Simulation summary

vdW-DF2 run on Y2Rh3Cu [R-3m, rhombohedral], neutral V_Y, 24-atom cell, from the pure elements (remark: doubtful: it includes the strain energy of another functional's geometry) finished: formation energy E_f = 0.75 eV
r²SCAN run on RhNi3Si2 [Pmc21], (010) surface, 13.8 Å film finished: WF = 4.64 eV
mTASK run on Al2PAs [Pca21], (100) surface, 13.6 Å film finished: E_vac − E_VBM = 5.79 eV
rMS-RPBEl run on CaMgSbI [R-3m, rhombohedral], two-dimensional crystal, 2 layers finished: E_vac − E_VBM = 5.15 eV
HSE06 run on Ta3Nb5C4N4 [Cm, monoclinic], O_N (site 4 of 4), 1 in 12 finished: energy of substitution = -1.39 eV
PET-MAD-S 1.6+D3(BJ) (machine-learned potential) run on ordered Cs0.8K0.2Au [P4/mmm, tetragonal] finished: E_f = -0.30 eV per atom
HSE06 run on Hf2Cr3Si [P63/mmc], Y substituting for Hf, 25% Y finished: DOS near EF (about ±0.4 eV) = 0.675 states/eV per atom
HSE12s run on NiCo3Al2 [P4/mmm] (remark: doubtful: the cell isn't fully relaxed) finished: calculated Eg = 0.00 eV
HSE06 run on MgHg2Zn2Te5 [Imm2, orthorhombic], (100)-oriented surface, 4.4 Å film finished: electron affinity (EA) = 3.29 eV
r²SCAN run on Mo3N2 [C2/c, monoclinic], neutral Mo_i, 30-atom cell, Mo-rich (remark: doubtful) finished: formation energy E_f = 6.35 eV
r²SCAN run on YHf2Zr3N6 [P-1, triclinic], neutral N_i, 36-atom cell finished: DOS near EF (about ±0.4 eV) = 0.254 states/eV per atom
SOGGA run on Rh2NiGe [Fm-3m, cubic], (110)-oriented surface, 4.2 Å film (remark: doubtful: it includes the strain energy of another functional's geometry) finished: surface energy σ = 2.06 J/m²
MACE-MPA-0 (machine-learned potential) run on Cr2MnZnF8 [C2/m, monoclinic] (remark: not the ground state) finished: lowest zone-centre optic mode frequency (negative when imaginary) = 86.94 cm-1
r²SCAN run on Ta2AlC [R3m, rhombohedral], neutral V_C, 28-atom cell finished: DOS near EF (about ±0.4 eV) = 0.317 states/eV per atom
HSE12 run on Zr2AuC [P21/m, monoclinic] finished: DOS near EF (about ±0.4 eV) = 0.385 states/eV per atom
r2SCAN+SOC run on La4Ag3Sn [I4/mmm, tetragonal], Al_Sn, 1 in 4 finished: DOS near EF (about ±0.4 eV) = 0.967 states/eV per atom
BEEF-vdW run on Ca3Ag2Ge4 [C2/m, monoclinic], (010)-oriented surface, 8.7 Å film finished: DOS near EF (about ±0.2 eV) = 0.498 states/eV per atom
HSE06 run on La2Cu2O5 [Pbam, orthorhombic], Mo_La, 1 in 8 finished: DOS near EF (about ±0.4 eV) = 0.163 states/eV per atom
HSE06 run on chalcopyrite CdSnP2 [I-42d], Ag substituting for Cd, 1 in 8 finished: calculated largest Eg near the Fermi energy = 1.075 eV, calculated energy gap between occupied and unoccupied states = 0.000 eV [observed: undoped CdSnP2 (chalcopyrite, I-42d): band gap 1.17 eV (298 K, direct)]
HSE06 run on Y3Rh2AuZn3 [P31m], neutral Rh vacancy, 27-atom cell finished: DOS near EF (about ±0.4 eV) = 0.481 states/eV per atom
HSE06 run on In2PBi [I-42d, tetragonal] (remark: doubtful: the k-points may have missed a band edge, or a crossing of bands) finished: calculated energy gap between occupied and unoccupied states = 0.021 eV
LDA run on Pb4CdSTe4 [C2/m, monoclinic], neutral Te_Pb (next to 3 S and 3 Te), 30-atom cell finished: calculated largest Eg near the Fermi energy = 0.275 eV, calculated energy gap between occupied and unoccupied states = 0.275 eV
HSE06 run on NiVO4 [Imma], Ta substituting for V, 1 in 6 finished: calculated largest Eg near the Fermi energy = 1.648 eV, calculated energy gap between occupied and unoccupied states = 1.648 eV, total spin moment ms of the cell = 5.998 μB, largest local magnetic moment (spin contribution) = 0.925 μB
HSE06 run on Au5Ag4In6 [Cm, monoclinic], Zn_Ag (site 3 of 4), 1 in 12 finished: DOS near EF (about ±0.4 eV) = 0.305 states/eV per atom
vdW-DF run on zircon lutetium vanadate, W_Lu, 1 in 6 finished: calculated largest Eg near the Fermi energy = 2.240 eV, calculated energy gap between occupied and unoccupied states = 0.000 eV [observed: undoped LuVO4 (I41/amd): band gap 3.87 eV (luminescence excitation spectra)]
SevenNet-l3i5 (machine-learned potential) run on InBi3Te4 [I4/mmm, tetragonal], (100)-oriented surface, 9.6 Å film finished: surface energy σ = 0.13 J/m²
LDA run on Cr4SnSe8 [F-43m, cubic], neutral V_Cr, 26-atom cell finished: DOS near EF (about ±0.4 eV) = 0.324 states/eV per atom, degree of spin polarisation around EF = 71.54 %, total spin moment ms of the cell = 17.29 μB, largest local magnetic moment (spin contribution) = 3.174 μB
r2SCAN+SOC run on Pt2Pd5 [C2/m, monoclinic], (001)-oriented surface, 12.2 Å film finished: WF = 4.81 eV
MACE-MPA-0 (machine-learned potential) run on SnCoGe [F-43m, cubic] finished: lowest zone-centre optic mode frequency (negative when imaginary) = 154.4 cm-1
r²SCAN run on RhNiZn2 [Fm-3m], neutral Zn vacancy, 32-atom cell finished: average outward displacement of the defect's nearest neighbors = -0.053 Å, maximum displacement of a host atom from its unrelaxed position = 0.076 Å
EAM (force field) run on FeCo4NiPd2 [Cm, monoclinic] finished: polycrystalline shear wave velocity = 2.393 km s⁻¹, Debye temperature ΘD from the average sound velocity = 347.2 K
GGA-PBEsol run on Ca2Ni [Pnma, orthorhombic], (010)-oriented surface, 3.9 Å film finished: surface energy σ = 0.78 J/m²